Simulation summary

Task: estimate the DFT-PBE result for Sc2AlGaN4 (Cm).
Answer: direction-averaged optical dielectric constant 8.765 and n_avg (long-wavelength limit, mean over directions) 2.961

Q: What does DFT-PBE give for the (100) facet of orthorhombic VNb (Cmmm) (d_slab = 4.8 Å)?
A: The E_vac − EF is 3.60 eV.

Task: estimate the DFT-PBEsol result for a (111) thin film of copper (Cu) (~8 Å thick, outermost Cu replaced by Pd).
Answer: near-Fermi-level density of states (DOS, window half-width ≈ 0.2 eV) 0.407 states/eV per atom

Task: estimate the SevenNet-0+D3(BJ) (machine-learned potential) result for a 2D slab of rhombohedral indium(II) telluride (InTe) (R3m) (2-layer).
Answer: cleaving energy 0.34 J/m²

Q: What does PBEsol0 give for substitutional Si on the Al site (site 3 of 3) in rhombohedral Al₇Te₁₀ (R32) (1 out of 14) (remark: doubtful)?
A: The calculated width of the largest electronic gap close to EF is 1.277 eV.

Task: estimate the RPBE result for orthorhombic AlAgKF₅ (Pmmm) (remark: doubtful: the cell and its end members may not have kept one structure).
Answer: energy of mixing ΔE_mix (reference states: K₂AlF₅ and Ag₂AlF₅, both in space group P4/mmm) -2.513 meV atom⁻¹

Task: estimate the HSE06@PBE result for the (110) facet of R-diniobium pentoxide (d_slab = 3.7 Å).
Answer: ionization potential 7.95 eV
Experimentally, Nb2O5 (phase not stated) has an ionisation energy of 7.79 eV.

Task: estimate the TPSS result for trigonal NbVTaN₃ (P3).
Answer: volume 11.0 Å^3/atom

Q: What does HSE06@PBE give for the (112̄0) facet of rhombohedral silver bismuth sulphide (AgBiS₂) (R3̄m) (d_slab = 8.0 Å)?
A: The calculated VBM–CBM gap is 1.46 eV.
As measured, bulk AgBiS2 (alloy, Fm-3m) has a band gap of 0.79 eV (photothermal deflection spectroscopy).

Q: What does DFT-r2SCAN give for a (112̄0) thin film of germanium(II) telluride (GeTe) (~13 Å thick, outermost Ge replaced by Sn)?
A: The ionization potential is 4.21 eV.

Task: estimate the MACE-MPA-0 (machine-learned potential) result for a neutral As interstitial in trigonal Al₂PAs (P3m1) (36-atom supercell, elemental reference states).
Answer: ΔEf 2.56 eV

Q: What does PBEsol+D3(BJ)-ATM give for the (112̄0) facet of rhombohedral Al₄GaPAs₄ (R3m) (d_slab = 4.0 Å)?
A: The E_vac − E_CBM is 3.84 eV.

Q: What does DFT-r2SCAN give for a 2D slab of Sn₂GeTeSe₅?
A: The near-Fermi-level density of states (DOS, window half-width ≈ 0.4 eV) is 0.191 states/eV per atom and the mixing energy relative to isostructural Sn₂GeSe₆ and Sn₂GeTe₆ sheets is 17.94 meV atom⁻¹.

Task: estimate the DFT-PBEsol result for the (010) surface of TiTaGe2 (Amm2) (9.0 Å film).
Answer: near-Fermi-level density of states (DOS, window half-width ≈ 0.2 eV) 0.795 states/eV per atom

Q: What does DFT-r2SCAN give for the (112̄0) facet of rhombohedral SiC₃ (R3m) (d_slab = 4.2 Å)?
A: The E_vac − E_CBM is 4.09 eV.

Task: estimate the DFT-PBE result for substitutional Rh on the Pt site (next to 6 Te) in trigonal PtSeTe (P3̄m1) (1 out of 8).
Answer: near-Fermi-level density of states (DOS, window half-width ≈ 0.4 eV) 0.393 states/eV per atom

Q: What does MS2 give for the (010) facet of gamma-tellurium(IV) oxide (P2₁2₁2₁) (d_slab = 10.2 Å)?
A: The E_vac − E_CBM is 2.95 eV.

Q: What does r2SCAN+rVV10 give for the (001) surface of B20 MnSi (P213) (8.9 Å film) (remark: doubtful)?
A: The E_vac − EF is 4.51 eV.

Q: What does DFT (LDA) give for a neutral N vacancy (next to 2 Sc and 4 Ti) in orthorhombic TiScN₂ (Pmmn) (32-atom simulation cell)?
A: The near-Fermi-level density of states (DOS, window half-width ≈ 0.4 eV) is 0.323 states/eV per atom.

Q: What does PET-OMat-S (machine-learned potential) give for a neutral Pt antisite on the Te site (next to 3 Mo) in hexagonal MoPtTe₄ (P6̄m2) (24-atom supercell, elemental reference states) (remark: doubtful: it includes the strain energy of another functional's geometry)?
A: The ΔEf is 1.79 eV.

Q: What does r2SCAN+rVV10 give for In2SeS (Pm)?
A: The calculated width of the largest electronic gap close to EF is 1.009 eV and the calculated E_gap (HOMO-LUMO) is 1.009 eV.

Task: estimate the DFT (LDA) result for the (112̄0) facet of trigonal ZnMnS₂ (P3m1) (d_slab = 7.7 Å) (remark: not the ground state).
Answer: highest spin magnetic moment among all atomic sites 4.752 Bohr magnetons

Q: What does HSE03 give for monoclinic Sn₂Sb₂SeTe₄ (Cm) (remark: doubtful: the gap is so narrow that the bands may be crossed or inverted)?
A: The calculated VBM–CBM gap is 0.09 eV.

Task: estimate the DFT-PBEsol result for substitutional F on the O site in rock salt lanthanum monoxide (1 out of 16).
Answer: near-Fermi-level density of states (DOS, window half-width ≈ 0.4 eV) 0.455 states/eV per atom